TiHfSb (I4/mmm), on the lattice of TiTaSb by MS2 → density of states within about 0.2 eV of the Fermi energy 0.947 states/eV per atom
CsAlSe3 (Cc), +0.8% biaxial strain in the (001) plane by B3LYP → theoretical energy band gap 3.11 eV
Hf2Rh (I4/mcm) by MACE-MPA-0 (machine-learned potential) → heat of formation -0.60 eV/atom; vs lab value: Hf2Rh (Fd-3m): formation enthalpy = -201 kJ/mol (give or take 0.016)
AgGa3As2Se2 (P-4m2) by DFT-r2SCAN → K0 64 GPa